First-principles data

We ran SevenNet-0 (machine-learned potential) on CdNiPd₂ (Pmm2) and found that its Voigt–Reuss–Hill shear modulus is 25.65 GPa, its VRH Young's modulus is 72.51 GPa, its VRH Poisson's ratio is 0.414, its longitudinal wave velocity of the polycrystalline aggregate is 4.088 km s⁻¹, its transverse elastic wave velocity in the polycrystal is 1.569 km s⁻¹ and its θD from elastic constants is 213.4 K.

When cubic perovskite calcium titanate is calculated with revTPSS, the Voigt–Reuss–Hill shear modulus is 110.5 GPa, the VRH Young's modulus is 275.8 GPa, the elastic stiffness c11 is 359.2 GPa, the elastic stiffness c12 is 94.25 GPa and the elastic stiffness c44 is 97.84 GPa. Experiment gives CaTiO3 (perovskite, Pnma) a shear modulus of 104 GPa (isotropic aggregate).

When HfSiC₂ (R3m) is calculated with PET-OMAD-S (machine-learned potential), the Voigt–Reuss–Hill shear modulus is 54.58 GPa, the VRH Young's modulus is 147.5 GPa, the elastic stiffness c11 is 285.1 GPa, the elastic stiffness c12 is 94.35 GPa, the elastic stiffness c13 is 100.4 GPa and the elastic stiffness c33 is 334.7 GPa.

When AlGa₃In₂N₆ (P3m1) is calculated with SevenNet-l3i5 (machine-learned potential), the Voigt–Reuss–Hill shear modulus is 71.47 GPa, the VRH Young's modulus is 185.5 GPa, the elastic stiffness c11 is 269.8 GPa, the elastic stiffness c12 is 101.5 GPa, the elastic stiffness c13 is 79.56 GPa and the elastic stiffness c33 is 314.6 GPa.

We ran SevenNet-l3i5 (machine-learned potential) on HfZrMg₄O₈ (C2/m) and found that its Voigt–Reuss–Hill shear modulus is 60.80 GPa, its VRH Young's modulus is 157.2 GPa, its VRH Poisson's ratio is 0.293, its longitudinal wave velocity of the polycrystalline aggregate is 6.553 km s⁻¹, its transverse elastic wave velocity in the polycrystal is 3.546 km s⁻¹ and its θD from elastic constants is 512.6 K.

When Zr₂SiGe₃N₈ (Cm) is calculated with PET-OMAD-S (machine-learned potential), the Voigt–Reuss–Hill shear modulus is 85.30 GPa, the VRH Young's modulus is 224.4 GPa, the VRH Poisson's ratio is 0.315, the longitudinal wave velocity of the polycrystalline aggregate is 7.362 km s⁻¹, the transverse elastic wave velocity in the polycrystal is 3.823 km s⁻¹ and the θD from elastic constants is 573.0 K.

When NiFe₃B₄ (Pm) is calculated with PET-OMat-S (machine-learned potential), the Voigt–Reuss–Hill shear modulus is 141.4 GPa and the VRH Young's modulus is 358.6 GPa.

We ran CHGNet 0.3.0 (machine-learned potential) on Mo (molybdenum) and found that its Voigt–Reuss–Hill shear modulus is 48.15 GPa, its VRH Young's modulus is 136.9 GPa, its elastic stiffness c11 is 366.6 GPa, its elastic stiffness c12 is 254.4 GPa, its elastic stiffness c44 is 43.47 GPa and its VRH Poisson's ratio is 0.422. Measurements on it find a shear modulus of 119.49 GPa (298 K), a Young's modulus of 331 GPa (wire), a C11 of 460 GPa (single crystal, 293 K, ultrasonic), a C12 of 172 GPa (single crystal, 293 K), a C44 of 109.2 GPa (bcc, 298 K) and a Poisson's ratio of 0.31 (polycrystal, 295 K).

When NiIr₂Fe (P6̄m2) is calculated with PET-OMat-S (machine-learned potential), the Voigt–Reuss–Hill shear modulus is 120.9 GPa, the VRH Young's modulus is 317.7 GPa, the elastic stiffness c11 is 493.9 GPa, the elastic stiffness c12 is 187.1 GPa, the elastic stiffness c13 is 183.9 GPa and the elastic stiffness c33 is 460.3 GPa.

When Al₂Ga₃In₃As₈ (P3m1) is calculated with PET-OMat-S (machine-learned potential), the Voigt–Reuss–Hill shear modulus is 31.07 GPa, the VRH Young's modulus is 78.53 GPa, the elastic stiffness c11 is 98.41 GPa, the elastic stiffness c12 is 37.63 GPa, the elastic stiffness c13 is 27.26 GPa and the elastic stiffness c33 is 117.6 GPa.

When Ag3TaSb2O9 (P-3m1) is calculated with MACE-MPA-0+D3(BJ) (machine-learned potential), the Voigt–Reuss–Hill shear modulus is 84.81 GPa, the VRH Young's modulus is 217.9 GPa, the elastic stiffness c11 is 278.5 GPa, the elastic stiffness c12 is 109.3 GPa, the elastic stiffness c13 is 122.2 GPa and the elastic stiffness c33 is 256.2 GPa.

We ran PET-OMat-S (machine-learned potential) on V₃NbC₄ (Pm3̄m) and found that its Voigt–Reuss–Hill shear modulus is 188.1 GPa, its VRH Young's modulus is 458.4 GPa, its elastic stiffness c11 is 573.2 GPa, its elastic stiffness c12 is 120.5 GPa and its elastic stiffness c44 is 166.2 GPa.

When NaCl-type gallium arsenide is calculated with GFN1-xTB (tight binding), the Voigt–Reuss–Hill shear modulus is 22.80 GPa, the VRH Young's modulus is 61.53 GPa, the energy difference ΔE with respect to the zincblende phase is 213.5 meV per atom, the VRH Poisson's ratio is 0.349, the longitudinal wave velocity of the polycrystalline aggregate is 4.015 km s⁻¹ and the transverse elastic wave velocity in the polycrystal is 1.933 km s⁻¹. In experiments on GaAs (F-43m), the shear modulus is 47 GPa (polycrystal, 298 K), the Young's modulus is 117 GPa, the Poisson's ratio is 0.24, the longitudinal speed of sound is 5.15 km/s (acoustic velocity for backward Brillouin scattering) and the transverse speed of sound is 3.35 km/s (single crystal, 300 K, piezoelectrically active shear mode).

We ran PBE+D3(BJ) on Pt₃HfSe₈ (C2/m) and found that its Voigt–Reuss–Hill shear modulus is 21.70 GPa, its VRH Young's modulus is 55.10 GPa and its VRH Poisson's ratio is 0.269.

We ran GFN1-xTB (tight binding) on Cu (copper) and found that its Voigt–Reuss–Hill shear modulus is 17.60 GPa, its VRH Young's modulus is 48.85 GPa, its elastic stiffness c11 is 86.33 GPa, its elastic stiffness c12 is 65.29 GPa, its elastic stiffness c44 is 24.85 GPa and its VRH Poisson's ratio is 0.387. In the lab, it shows a shear modulus of 48.3 GPa (293 K, 99.9% purity), a Young's modulus of 117 GPa (bulk material), a C11 of 169 GPa (fcc), a C12 of 121.4 GPa (cubic, single crystal, 298 K), a C44 of 75 GPa (cubic, single crystal, 298 K) and a Poisson's ratio of 0.326.

We ran DFT (PBEsol) on In3PAs2 (P3m1) (remark: doubtful) and found that its Voigt–Reuss–Hill shear modulus is 26.15 GPa, its VRH Young's modulus is 68.34 GPa, its elastic stiffness c11 is 98.01 GPa, its elastic stiffness c12 is 44.87 GPa, its elastic stiffness c13 is 33.51 GPa and its elastic stiffness c33 is 110.7 GPa.